Calculated properties

## MAX-phase Hf2AlC
r2SCAN results
volume: 16.5 Å³/atom

## ZrBr [P-6m2, #187]
PBE results
volume: 28.2 Å³/atom
experimental value: ZrBr (R-3m): volume 24.86 Å³/atom (diffraction)

## AgBaTeF [P4/nmm, #129]
r2SCAN results
volume: 25.1 Å³/atom

## YAlCO [P63mc, #186]
r2SCAN+D4 results
volume: 13.3 Å³/atom

## Li3Au [Fm-3m, #225]
PBE results
volume: 15.6 Å³/atom
experimental value: volume 15.64 Å³/atom (diffraction)

## MgCd2As2 [P-3m1]
HSE06 results
volume: 22.4 Å³/atom

## LiIrTe2 [P-3m1, #164]
r2SCAN+rVV10 results
volume: 21.5 Å³/atom

## RbCu2TaTe4 [P2, #3]
HSE06 results
volume: 35.6 Å³/atom

## TlICl4 [Imma, #74]
r2SCAN results
volume: 37.8 Å³/atom

## CrB-type ZrSi
r2SCAN results
volume: 17.6 Å³/atom
experimental value: volume 17.49 Å³/atom (diffraction)

## Rb6C36ClF5 [Pm, #6]
r2SCAN+rVV10 results
volume: 12.5 Å³/atom

## SrMn2NiP2 [P-3m1, #164]
r2SCAN results
volume: 16.7 Å³/atom